We ran r²SCAN+rVV10 on Cu2Mn3GaO8 (space group P43212) (remark: the magnetic order is undecided) and found that its maximum atomic magnetic moment μ_max is 3.35 μ_B, its magnetic polarization J is 0.00 T and its energy of the lowest non-ferromagnetic order relative to the ferromagnetic state is -12 meV per magnetic atom.
We ran r²SCAN on Mn₃As (space group Pm3̄n) and found that its maximum atomic magnetic moment μ_max is 3.41 μ_B, its magnetic polarization J is 0.69 T, its magnitude of the spin polarization at the Fermi level is 15 % and its energy of the lowest non-ferromagnetic order relative to the ferromagnetic state is -113 meV per magnetic atom.
We ran r²SCAN on MnAuSi₂ (space group P1) and found that its maximum atomic magnetic moment μ_max is 2.71 μ_B, its magnetic polarization J is 0.01 T and its magnitude of the spin polarization at the Fermi level is 11 %.
We ran r²SCAN+U on farringtonite-type Co3(PO4)2 (space group P21/c) and found that its maximum atomic magnetic moment μ_max is 2.65 μ_B, its magnetic polarization J is 0.00 T and its energy of the lowest non-ferromagnetic order relative to the ferromagnetic state is -6 meV per magnetic atom. In the lab, Co3(PO4)2 (P21/c) shows an ordered moment of 3.49 μB (single crystal, for Co, 4.2 K, single-crystal neutron diffraction).
When LaOsO₄ (space group P2₁/c) is calculated with r²SCAN, the maximum atomic magnetic moment μ_max is 1.13 μ_B, the magnetic polarization J is 0.00 T and the energy of the lowest non-ferromagnetic order relative to the ferromagnetic state is -248 meV per magnetic atom.
We ran r²SCAN on Na₃Os₅Pb₂ (space group P3̄m1) (remark: the magnetic order is undecided) and found that its maximum atomic magnetic moment μ_max is 0.16 μ_B, its magnetic polarization J is 0.00 T, its magnitude of the spin polarization at the Fermi level is 0.00 % and its energy of the lowest non-ferromagnetic order relative to the ferromagnetic state is -2 meV per magnetic atom.
When Na₂TcPb (space group P6̄m2) is calculated with r²SCAN (remark: the magnetic order is undecided), the maximum atomic magnetic moment μ_max is 0.10 μ_B, the magnetic polarization J is 0.00 T and the magnitude of the spin polarization at the Fermi level is 4 %.
When ZrNbMn₃Ga (space group P3̄m1) is calculated with r²SCAN, the maximum atomic magnetic moment μ_max is 3.17 μ_B, the magnetic polarization J is 0.00 T, the magnitude of the spin polarization at the Fermi level is 0.00 % and the energy of the lowest non-ferromagnetic order relative to the ferromagnetic state is -118 meV per magnetic atom.